At the an estimate of Ce³⁺'s light (PBEsol ΔSCF and a learned potential's force constants, scaled to measurement) level, lanthanum fluoride sulfide in P6₃/mmc shows an estimated energy of Ce³⁺'s 5d-4f emission of 2.68 eV.